First-principles data

| Formula | Symmetry | System | Theory | Average volume per atom [Å3/atom] | observed |
|---|---|---|---|---|---|
| orthorhombic perovskite KNbO3 | - | - | HSE06 | 13 | volume 12.94 Å³/atom (diffraction) |
| Ca7Ce8Re8AgH48 | F-43m, No. 216 | - | r²SCAN | 11 | - |
| Pd18Si9F | P3, No. 143 | spin polarization neglected | r²SCAN | 14 | - |
| VCrIr2 | P4/mmm, No. 123 | - | r²SCAN | 14 | - |
| Ba2CuO4 | I4/mmm, No. 139 | - | r2SCAN+rVV10 | 15 | - |
| CsLi7(P2O7)2 | P-1 | - | r²SCAN | 12 | volume 12.04 Å³/atom (293 K, diffraction) |
| Bi15PdSc16S48 | P1, No. 1 | - | r²SCAN | 24 | - |
| Mn2FeB2 | Cmmm | - | r²SCAN | 9 | - |
| ScTe | Fm-3m, No. 225 | - | r2SCAN+rVV10 | 25 | ScTe (P63/mmc): volume 24.71 Å³/atom (293 K, diffraction) |
| AlIr2O6 | P321, No. 150 | - | r²SCAN | 10 | - |
| PbY2Te4 | P2/m, No. 10 | - | r2SCAN+rVV10 | 35 | - |
| Sr2AlGe3 | Pnma, No. 62 | - | r²SCAN | 26 | - |